Computed values

Calculations on the (11-20) face of anti-CdCl2-type Cs2O (4.1 Å film) with SCAN yield an ionisation energy of 1.98 eV.

Calculations on a 2D form of Janus SnSSe (4 layers) with PBE+rVV10L (remark: doubtful) yield an ionisation energy of 6.36 eV.

Calculations on the (010) face of orthorhombic Ta2O5 in Cmmm (19.5 Å film) with HSE06@PBE yield an ionisation energy of 6.82 eV.

Calculations on the (110) face of rutile-type SiO2 (11.9 Å film) with DFT-PBEsol yield an ionisation energy of 7.99 eV. Measurements on SiO2 (amorphous) find an ionisation energy of 9.4 eV.

Calculations on the (110) face of tetragonal AgGaS2 (10.0 Å film) with revPBE yield an ionisation energy of 5.85 eV.

With DFT-PBEsol, we obtain for the (10-10) face of wurtzite ZnS in P63mc (13.3 Å film) an ionisation energy of 6.04 eV. Measurements on ZnS (phase not stated) find an ionisation energy of 7.5 eV.

With DFT-PBE, we obtain for the (11-20) face of rhombohedral GeS in R3m (3.8 Å film) an ionisation energy of 5.00 eV. In experiments on GeS (orthorhombic (GeS-type, Pnma)), the ionisation energy is 5.7 eV (photoemission).

Calculations on the (11-20) face of 2H-GaP (7.7 Å film) with RPBE+D3 yield an ionisation energy of 5.50 eV. In the lab, GaP (F-43m) shows an ionisation energy of 6.01 eV.